First-principles data

With r2SCAN, we obtain for FeMn2Ta3 (space group P4/mmm) (on the lattice of V3Mn2Fe) a net spin moment of 0.12 μ_B/atom.
Calculations on Pd2Au3Ni3 (space group C222) with HISS yield a net spin moment of 0.38 μ_B/atom.
With PBEsol, we obtain for TaVMg2N4 (space group P2/m) a net spin moment of 0.14 μ_B/atom.
Calculations on Mn3FeAu2C2 (space group Pm) with rev-vdW-DF2 yield a net spin moment of 1.17 μ_B/atom.
Calculations on D03 Fe3Ga (space group Fm-3m) with PBEsol (remark: doubtful) yield a net spin moment of 1.47 μ_B/atom.
Calculations on Al3Fe5 (space group Im-3m) with HSE06 yield a net spin moment of 1.70 μ_B/atom.
With mBEEF, we obtain for Fe2CrCSn (space group P4/mmm) (+1.5% uniaxial strain along [001]) a net spin moment of 1.33 μ_B/atom.
With AM05, we obtain for GaAlV6 (space group Pm-3) (on the lattice of V6AlSn) a net spin moment of 0.22 μ_B/atom.
With HSE06, we obtain for OsFrF6 (space group R-3m) a net spin moment of 0.38 μ_B/atom.
Calculations on CrFe4Co (space group F-43m) (on the lattice of CrFe4Pd) with PBEsol (remark: doubtful) yield a net spin moment of 1.06 μ_B/atom.
With r²SCAN+SOC, we obtain for VCa2O4 (space group I4/mmm) a net spin moment of 0.14 μ_B/atom.
Calculations on Re3MoSe2Te6 (space group P3m1) with HSE06 yield a net spin moment of 0.20 μ_B/atom.
With r2SCAN, we obtain for stannite-type copper manganese tin selenide (-1% biaxial strain in the (001) plane) a net spin moment of 0.62 μ_B/atom.
With PBEsol, we obtain for SnCoCl5F (space group P1) (at 1 GPa) a net spin moment of 0.38 μ_B/atom.
With LDA, we obtain for gadolinium oxyfluoride (GdOF) (space group P4/nmm) a net spin moment of 2.33 μ_B/atom.
Calculations on RbNiAsF6 (space group P3) (on the lattice of RbNiSbF6) with PBEsol yield a net spin moment of 0.22 μ_B/atom.
Calculations on FeB-type manganese monoboride (+2% biaxial strain in the (100) plane, other dimensions held) with PBEsol yield a net spin moment of 0.91 μ_B/atom. As measured, unstrained MnB (Pnma) has a saturation moment per atom of 0.96 μB (0 K).
With PBEsol+SOC, we obtain for In2CdNi9 (space group P-3m1) a net spin moment of 0.22 μ_B/atom.
With PBEsol, we obtain for TiAl3-type Pt3V (+1% biaxial strain in the (100) plane) a net spin moment of 0.13 μ_B/atom. In experiments on unstrained Pt3V (I4/mmm), the saturation moment per atom is 0.025 μB (4.2 K, high-field magnetization to 150 kOe).
Calculations on Cr4MnCaSe8 (space group F-43m) (+0.5% uniaxial strain along [111]) with r2SCAN yield a net spin moment of 1.21 μ_B/atom.
Calculations on CoIr3 (space group P4/mmm) with PBEsol yield a net spin moment of 0.00 μ_B/atom.
Calculations on Ni2RhAl (space group P4/mmm) (on the lattice of Pt2RhAl) with r²SCAN+rVV10 yield a net spin moment of 0.39 μ_B/atom.
Calculations on VMnInH6 (space group P312) with r2SCAN (remark: doubtful: the cell isn't fully relaxed) yield a net spin moment of 0.11 μ_B/atom.
Calculations on FeMnSi8 (space group Cmmm) with LDA (remark: doubtful) yield a net spin moment of 0.00 μ_B/atom.
With r²SCAN+rVV10, we obtain for TiMo2S3Se3 (space group R3) (on the lattice of Zr2TiS3Se3) a net spin moment of 0.44 μ_B/atom.
Calculations on CoFe2 (space group P-3m1) (-3% biaxial strain in the (0001) plane) with PBEsol+SOC yield a net spin moment of 2.27 μ_B/atom.
With BEEF-vdW, we obtain for MoF5 (space group C2/c) a net spin moment of 0.17 μ_B/atom.
Calculations on nickel tungstate (NiWO4) (space group P2/c) (+1.5% biaxial strain in the (010) plane, other dimensions held) with r2SCAN (remark: not the ground state) yield a net spin moment of 0.33 μ_B/atom.
With optB88-vdW, we obtain for MnIr3 (space group P2/m) a net spin moment of 0.00 μ_B/atom.
Calculations on SnNiF6 (space group R-3) (-2% uniaxial strain along [0001]) with vdW-DF-C09 (remark: doubtful: it relaxed to a cell whose proportions differ from the given one's by over 8%) yield a net spin moment of 0.25 μ_B/atom.
Calculations on EuCo2Ge2 (space group I4/mmm) with PBEsol+U yield a net spin moment of 1.42 μ_B/atom.
With LDA, we obtain for Os2GdSi2 (space group I4/mmm) a net spin moment of 0.00 μ_B/atom.